DFT results

Task: estimate the DFT (r2SCAN) result for a L12 Ni3Ge(111) slab (space group Pm-3m) (film thickness 6.1 Å).
Answer: surface energy σ 1.78 J m-2

Q: What does DFT-PBEsol give for CrCo3 (space group P4/mmm)?
A: The mean density of states in a window of roughly ±0.4 eV centred on EF is 1.382 states/eV per atom, the spin polarization near EF is -16.65 % and the largest atomic spin magnetic moment is 1.526 μ_B.

Task: estimate the HISS result for the (100) surface of Ba3Al2GeSi (space group Imm2) (10.7 Å film).
Answer: calculated energy band gap 0.00 eV

Q: What does DFT (r2SCAN) give for the (100) surface of ScRu4Sn3 (space group I4/mmm) (4.5 Å film)?
A: The work function Φ is 4.56 eV.

Task: estimate the HSE06@PBE result for a PbCdSe2(10-10) slab (space group P6_3mc) (film thickness 3.7 Å).
Answer: valence band maximum below the vacuum level 5.52 eV

Task: estimate the hybrid DFT (HSE06) result for the point defect Ni_Ta in monoclinic indium tantalate (1/4 substitution).
Answer: calculated largest gap near EF 2.036 eV, calculated gap between the highest occupied and lowest unoccupied levels 0.630 eV, net spin magnetisation per cell 1 μ_B and largest atomic spin magnetic moment 0.439 μ_B

Q: What does hybrid DFT (HSE06) give for a neutral Hf-on-Pd antisite in HfPd2In (space group P4/mmm) (32-atom cell)?
A: The mean density of states in a window of roughly ±0.4 eV centred on EF is 0.391 states/eV per atom.

Task: estimate the hybrid DFT (HSE06) result for the point defect P_Te (next to 2 Cu) in YCuTe2 (space group P2/m) (1/16 substitution).
Answer: calculated largest gap near EF 0.869 eV and calculated gap between the highest occupied and lowest unoccupied levels 0.000 eV
In the lab, undoped YCuTe2 (low-temperature trigonal, P-3m1) shows a band gap of 0.6 eV (ceramic).

Task: estimate the DFT-PBEsol result for a LiSrZnF6(11-20) slab (space group P312) (film thickness 10.3 Å).
Answer: work function Φ 8.56 eV

Q: What does hybrid DFT (HSE06) give for a Ge2Si5C(010) slab (space group Cm) (film thickness 3.7 Å)?
A: The calculated energy band gap is 0.58 eV.

Q: What does hybrid DFT (HSE06) give for SrCa5Se6 (space group C2/m)?
A: The average volume per atom is 27.0 Å³ per atom.

Task: estimate the DFT-PBEsol result for NbIr (space group Pmma).
Answer: cell length a 13.65 angstrom, b 2.840 angstrom, cell length c 4.819 angstrom, mass density 15.20 g/cm3, mean nearest-neighbor separation 2.755 angstrom and separation of the closest pair of atoms 2.747 angstrom
Measurements on NbIr (L1_0, P4/mmm) find a density of 15.2 g/cm³.

Task: estimate the hybrid DFT (HSE06) result for the (001) surface of Au5Zn2 (space group C2/c) (7.3 Å film) (remark: doubtful).
Answer: mean density of states in a window of roughly ±0.2 eV centred on EF 0.253 states/eV per atom

Q: What does hybrid DFT (HSE06) give for the point defect Li_Ag (site 2 of 4) in Ag5Al3 (space group I4mm) (x_Li = 10%)?
A: The mean density of states in a window of roughly ±0.4 eV centred on EF is 0.198 states/eV per atom.

Q: What does DFT-PBEsol give for the point defect Co_Ni (site 2 of 3) in Ba6Ni5O15 (space group R32) (1/5 substitution)?
A: The energy of substitution is -0.79 eV.

Q: What does hybrid DFT (HSE06) give for the point defect I_Br in Cs2PbGeBr6 (space group I4/mmm) (1/18 substitution)?
A: The calculated largest gap near EF is 1.756 eV and the calculated gap between the highest occupied and lowest unoccupied levels is 1.756 eV.

Q: What does AM05 give for Pt6Cu2Zn (space group Fmmm)?
A: The mean density of states in a window of roughly ±0.4 eV centred on EF is 0.910 states/eV per atom.

Q: What does DFT (r2SCAN) give for the neutral point defect Vac_Zn in Mg4Zn3 (space group P6/mmm) (simulation box of 42 atoms)?
A: The mean density of states in a window of roughly ±0.4 eV centred on EF is 0.313 states/eV per atom.

Q: What does DFT (LDA) give for a K2SCl6(110) slab (space group C2/m) (film thickness 11.1 Å)?
A: The electron affinity is 4.53 eV.

Q: What does MACE-MPA-0 (machine-learned potential) give for NbV2 (space group P6_3/mmc)?
A: The elastic constant C44 is 63.76 GPa and the νH is 0.334.

Task: estimate the r²SCAN+SOC result for a NbW8(100) slab (space group I4/mmm) (film thickness 19.0 Å) (remark: doubtful: it includes the strain energy of another functional's geometry).
Answer: surface energy σ 4.36 J m-2

Q: What does DFT (r2SCAN) give for a NbPt2(100) slab (space group Immm) (film thickness 7.0 Å)?
A: The mean nearest-neighbor separation is 2.672 angstrom, the slab thickness between the outermost nuclei is 5.478 angstrom and the separation of the closest pair of atoms is 2.642 angstrom.

Task: estimate the PBEsol+D3 result for Bi substituting for Mg in MgCd2HgS4 (space group Pm) (1 in 4) (remark: doubtful: it includes the strain energy of another functional's geometry).
Answer: energy of substitution 3.96 eV

Task: estimate the r²SCAN+D3(BJ) result for an ultrathin sheet of Sb2SSeI2 (space group Pm) (3-layer-thick film).
Answer: orientationally averaged effective hole mass (harmonic average) 0.979 m_e